BaAl2ZrO6 in P4/mmm, at 10 GPa | rigid-ion Morse (force field) | volume 10.1 Å^3/atom
LiAgH2O2 in Pm | PBE | volumetric mass density 3.620 g/cc | average distance from each atom to its closest neighbor 1.366 Å | a-axis lattice constant 3.687 Å | lattice parameter b 3.350 Å | c-axis length 5.534 Å | lattice angle β of the conventional cell 93.22 °
cubic RbKCd2F6 in #225 | PBEsol | volume 17.0 Å^3/atom
FeAl in Pm-3m, +2.4% biaxial strain in the (001) plane | CHGNet 0.3.0 (machine-learned potential) | volume 12.1 Å^3/atom; vs measured: unstrained FeAl (Pm-3m): volume = 12.32 Å³/atom (diffraction)
BiSbSe3, two-dimensional crystal | MS2 | calculated minimum direct band gap 1.138 eV
hexagonal V3SeI7 in #186, at 2 GPa | PBE+D3(BJ) | a-axis lattice constant 7.259 Å | c-axis length 12.65 Å | volumetric mass density 6.446 g/cc | average distance from each atom to its closest neighbor 2.602 Å | avg. NN distance at the V site (8 neighbors) 2.724 Å
CuAu-ordered AlGaN2 in #115, +2% biaxial strain in the (001) plane | PBEsol | wavenumber of the lowest-lying optical phonon at the Brillouin zone centre (negative if imaginary) 256.8 cm⁻¹
beta-GaS in P63/mmc | MACE-MPA-0+D3(BJ) (machine-learned potential) (remark: without LO-TO splitting) | highest optical phonon frequency at Γ 356 cm⁻¹; vs measured: highest zone-centre phonon = 360.7 cm⁻¹ (β, 298 K, A1g mode, Raman)
Ti3Se4 in C2/m | PBEsol | mean first-shell distance ⟨R⟩ for the Ti site 2.657 Å
TiTa2Nb3N6 in Cm, +6.75% shear strain between [001] and [010] | LAK | near-Fermi-level density of states (DOS, window half-width ≈ 0.4 eV) 0.332 states/eV per atom
hexagonal NbMoN2Br2 in #187 | PET-OMat-S (machine-learned potential) | enthalpy of formation 0.01 eV per atom
trigonal TiO2 in #154 | HSE06 | calculated E_gap 4.99 eV; vs measured: TiO2 (phase not stated): band gap = 3.0 eV (bulk)
PbF4 in I4/mmm, at 4 GPa | PBE+D3(BJ) | wavenumber of the lowest-lying optical phonon at the Brillouin zone centre (negative if imaginary) 94.33 cm⁻¹ | ⟨ε_∞⟩ 3.251 | n_avg (long-wavelength limit, mean over directions) 1.803
SnSSe, two-dimensional crystal | PBE | calculated minimum direct band gap 1.125 eV
Ga4TeSeS2, sheet, +1% biaxial strain in its plane | r2SCAN | harmonic average of the effective mass of holes over crystal directions 0.224 m_e | strain energy E_s 1.575 meV/atom | average in-plane stress (tensile positive) 0.935 N/m
SrCaTi2O6 in Cmmm, -2% biaxial strain in the (001) plane | r2SCAN | a-axis lattice constant 7.507 Å | lattice parameter b 7.592 Å | c-axis length 3.968 Å | volumetric mass density 4.691 g/cc | average distance from each atom to its closest neighbor 2.048 Å | min. O–1NN distance 1.908 Å
trigonal In2GaAlN4 in #156, +1.5% biaxial strain in the (11-20) plane, other dimensions held | PBE | average electron effective mass 0.07 m_e
Cd4Zn2S3Se3 in P3m1, +4.5% shear strain between [11-20] and [0001] | PBE+D3 | calculated minimum direct band gap 0.724 eV
WMoSSe3 in P3m1 | GFN1-xTB (tight binding) (remark: doubtful: it relaxed to a cell whose proportions differ from the given one's by over 8%) | volume 18.7 Å^3/atom
HfSnSi2O8 in Pm | PBEsol | average electron effective mass 0.47 m_e
orthorhombic In2NP in #26 | SevenNet-l3i5+D3(BJ) (machine-learned potential) (remark: without LO-TO splitting) | highest optical phonon frequency at Γ 470 cm⁻¹
trigonal WNbS3Se in #156 | GFN1-xTB (tight binding) | near-Fermi-level density of states (DOS, window half-width ≈ 0.2 eV) 0.744 states/eV per atom | Voigt–Reuss–Hill shear modulus 19.52 GPa | Young's modulus (Voigt–Reuss–Hill average) 52.25 GPa | elastic tensor component C11 134.7 GPa | elastic tensor component C12 40.66 GPa | elastic tensor component C13 14.80 GPa
WSSe, two-dimensional crystal | r2SCAN (remark: doubtful) | electron affinity (EA) 4.18 eV
WC-type VN, +2% uniaxial strain along [1-100] | GFN1-xTB (tight binding) | wavenumber of the lowest-lying optical phonon at the Brillouin zone centre (negative if imaginary) 367.8 cm⁻¹